According to PBE, the (110) beta-CoGa surface (d_slab = 6.1 Å) has a surface energy of 1.48 J/m².
At the MACE-MPA-0 (machine-learned potential) level, NaCl-type ScSb shows a formation energy of -0.94 eV per atom. In experiments on it, the formation enthalpy is -224 kJ/mol (298 K, direct synthesis calorimetry).
According to PET-OMAD-S (machine-learned potential), tetragonal ScPd₅I₂ in I4/mmm, tetragonal (remark: doubtful: it includes the strain energy of another functional's geometry) has a formation energy of -0.58 eV per atom.
According to PET-OMAD-S (machine-learned potential), the (001) surface of Be3Cu in C2/m (6.4 Å film) has a surface energy of 2.16 J/m².
According to SCAN, TiOsP in P31m has a density of states within about 0.4 eV of the Fermi level of 0.548 states/eV per atom.
At the PBEsol level, Sn on the As site (next to 1 Al and 3 Ga) in orthorhombic Ga₂AlAs₃ in Imm2, orthorhombic (+0.75% biaxial strain in the (001) plane, 1/15 doping) (remark: doubtful) shows a lattice constant c of 5.688 Å.
At the LDA level, the (11-20) trigonal Si₂CGe surface in P3m1, trigonal (d_slab = 6.9 Å) (remark: doubtful: it includes the strain energy of another functional's geometry) shows a surface energy of 0.66 J/m².
According to HSE06@PBE, the (110) chalcopyrite MgSiN₂ surface (d_slab = 8.2 Å) has a calculated band gap of 3.77 eV. In the lab, bulk MgSiN2 (wurtzite-type superstructure, orthorhombic, Pna21) shows a band gap of 5.6 eV (powder, X-ray absorption and emission spectroscopy).
At the PBE level, the (100) surface of HfSiTe in P4/nmm (7.3 Å film) shows a work function of 4.29 eV.
According to LDA, tetragonal YScAl₂N₄ in I-4m2, tetragonal has a formation energy of -1.67 eV per atom.
According to LDA, monoclinic Ga₆P₃SbAs₂ in Pm, monoclinic (remark: doubtful: it includes the strain energy of another functional's geometry) has an energy of mixing from Ga2PAs and Ga2PSb in the Pm structure of 11.54 meV/atom.
At the PBE level, the (101) surface of Zr2Ni in I4/mcm (8.0 Å film) shows a density of states within about 0.2 eV of the Fermi level of 1.192 states/eV per atom.
At the PET-OMAD-S (machine-learned potential) level, monoclinic In₄GaAlAs₂P₄ in Cm, monoclinic shows a volume of 24.5 Å³ per atom.
At the LDA level, a nanosheet of In₃GaS₄ (remark: doubtful) shows an electron affinity of 4.74 eV.
According to PBEsol, the (10-10) hexagonal CuO surface in P6₃mc, hexagonal (d_slab = 8.0 Å) has a mean distance to the nearest neighbour of 1.870 Å, a distance between the film's outermost nuclei of 6.307 Å and a shortest distance between two atoms of 1.817 Å.
At the HSE06@PBE level, a nanosheet of MoS₂ shows an ionization energy of 6.14 eV.
At the PBEsol level, the (11-20) Bh-ordered CoPt surface (d_slab = 8.0 Å) shows a surface energy of 2.46 J/m².
According to r2SCAN, trigonal Al₅GaN₆ in P31m, trigonal has a volume of 10.6 Å³ per atom.
According to PET-MAD-S 1.6+D3(BJ) (machine-learned potential), monoclinic Sn₂GeS₂Se₄ in Cm, monoclinic has a volume of 23.9 Å³ per atom.
At the PBEsol+D3 level, rhombohedral PbCdTe₂ in R3m, rhombohedral shows an electron effective mass of 0.28 electron masses.
At the r2SCAN+rVV10 level, Cr on the W site (next to 4 S and 2 Se) in monoclinic W₂S₃Se in C2/m, monoclinic (1-in-8 replacement) (remark: doubtful: it includes the strain energy of another functional's geometry) shows a substitution energy of 0.82 eV.
At the r2SCAN+SOC level, a (100)-oriented film of TaWGe₂Si₂ (≈8-Å-thick layer with the outermost Ge substituted by Sn, indices in the ordered crystal's lattice basis) shows a work function of 4.66 eV.
At the PET-OMAD-S (machine-learned potential) level, the (110) B2 RhAl surface (d_slab = 6.4 Å) shows a surface energy of 1.94 J/m².
According to PBE, the (010) surface of ZrGe2 in Cmcm (14.9 Å film) has a work function of 4.15 eV.